CoNiCuAl in P4mm was studied in GGA-PBEsol, where its density equals 7.564 g cm⁻³, its average nearest-neighbour interatomic distance equals 2.436 angstrom, its unit cell dimension a equals 2.880 angstrom, its lattice parameter c equals 5.508 angstrom and its ⟨dNN⟩ (Co site, 14-fold coordination) equals 2.609 angstrom.
CdIn2S4 in Fmm2 was studied in r²SCAN, where its density equals 4.302 g cm⁻³ and its average nearest-neighbour interatomic distance equals 2.492 angstrom. As measured, CdIn2S4 (Fd-3m) has a density of 5 g/cm³.
Within PBE+D3(BJ), Tl4Ga4S3Se5 in P3m1 is found to have a density of 6.267 g cm⁻³, an average nearest-neighbour interatomic distance of 2.558 angstrom, a unit cell dimension a of 3.878 angstrom, a lattice parameter c of 32.29 angstrom and a ⟨dNN⟩ (Tl site, 4-fold coordination) of 2.673 angstrom.
CuPt-ordered Ga2AsSb in #160 was studied in GGA-PBEsol, where its density equals 5.454 g cm⁻³, its average nearest-neighbour interatomic distance equals 2.503 angstrom, its unit cell dimension a equals 4.166 angstrom, its lattice parameter c equals 20.43 angstrom and its ⟨dNN⟩ (Ga site, 4-fold coordination) equals 2.553 angstrom.
RhGe (rhodium monogermanide) in #186 was studied in GGA-PBE, where its density equals 7.044 g cm⁻³, its average nearest-neighbour interatomic distance equals 2.382 angstrom, its unit cell dimension a equals 3.719 angstrom, its lattice parameter c equals 6.910 angstrom and its minimum nearest-neighbour distance for Rh equals 2.382 angstrom. When RhGe (Pnma) is measured, the density is 9.7 g/cm³ (experimental, not X-ray).
Within PBE+D3(BJ), AlB5P6 in #187 is found to have a density of 2.175 g cm⁻³, an average nearest-neighbour interatomic distance of 1.938 angstrom, a unit cell dimension a of 3.356 angstrom and a ⟨dNN⟩ (P site, 3-fold coordination) of 1.938 angstrom.
Within GGA-PBE, B2 AuZn in #221 is found to have a density of 13.45 g cm⁻³, an average nearest-neighbour interatomic distance of 2.761 angstrom, a unit cell dimension a of 3.188 angstrom and a ⟨dNN⟩ (Au site, 8-fold coordination) of 2.761 angstrom. Experimentally, it has a = 3.148 Å (β, CsCl type).
Within GGA-PBE, Hf3GeO8 in #215 is found to have a density of 9.432 g cm⁻³, an average nearest-neighbour interatomic distance of 1.970 angstrom, a unit cell dimension a of 5.060 angstrom and a ⟨dNN⟩ (Ge site, 4-fold coordination) of 1.806 angstrom.
Ga3As2Sb in #44 was studied in GGA-PBE, where its density equals 5.170 g cm⁻³, its average nearest-neighbour interatomic distance equals 2.520 angstrom, its unit cell dimension a equals 4.181 angstrom, its cell length b equals 12.53 angstrom, its lattice parameter c equals 5.898 angstrom and its ⟨dNN⟩ (Ga site, 4-fold coordination) equals 2.559 angstrom.
Within r²SCAN, Li7TaAs4 in #15 is found to have a density of 3.949 g cm⁻³, an average nearest-neighbour interatomic distance of 2.552 angstrom, a unit cell dimension a of 13.49 angstrom, a cell length b of 6.111 angstrom, a lattice parameter c of 12.09 angstrom and a lattice parameter β (conventional cell) of 116.7 deg.
GaAl5P6 in #8 was studied in r²SCAN, where its density equals 2.643 g cm⁻³, its average nearest-neighbour interatomic distance equals 2.367 angstrom, its unit cell dimension a equals 16.85 angstrom, its cell length b equals 3.868 angstrom, its lattice parameter c equals 7.735 angstrom and its lattice parameter β (conventional cell) equals 103.3 deg.
HfAg3 in #221 was studied in GGA-PBE, where its density equals 10.93 g cm⁻³, its average nearest-neighbour interatomic distance equals 2.999 angstrom, its unit cell dimension a equals 4.241 angstrom and its ⟨dNN⟩ (Ag site, 12-fold coordination) equals 2.999 angstrom.
NaO3Br in #198 was studied in GGA-PBEsol, where its density equals 3.373 g cm⁻³, its average nearest-neighbour interatomic distance equals 1.826 angstrom, its unit cell dimension a equals 6.673 angstrom and its ⟨dNN⟩ (Br site, 3-fold coordination) equals 1.682 angstrom. In experiments on it, the density is 3.2 g/cm³ (293 K) and a = 6.703 Å (cubic).
baddeleyite-type titanium(IV) oxide (P = 6 GPa) was studied in r²SCAN, where its density equals 4.708 g cm⁻³, its average nearest-neighbour interatomic distance equals 1.906 angstrom and its minimum nearest-neighbour distance for Ti equals 1.865 angstrom. Measurements on TiO2 (akaogiite, P21/c) at ambient pressure find a density of 4.72 g/cm³.
CaCd2PSb in #156 was studied in GGA-PBEsol, where its density equals 5.597 g cm⁻³, its average nearest-neighbour interatomic distance equals 2.783 angstrom, its unit cell dimension a equals 4.446 angstrom, its lattice parameter c equals 7.238 angstrom and its ⟨dNN⟩ (Ca site, 12-fold coordination) equals 3.400 angstrom.
Cu2CdSnTe4 in #121 was studied in GGA-PBEsol, where its density equals 6.111 g cm⁻³, its average nearest-neighbour interatomic distance equals 2.618 angstrom, its unit cell dimension a equals 6.201 angstrom, its lattice parameter c equals 12.28 angstrom and its ⟨dNN⟩ (Te site, 4-fold coordination) equals 2.682 angstrom. Experiment gives it a density of 6.127 g/cm³ (stannite, 300 K, X-ray) and a = 6.198, c = 12.256 Å (powder).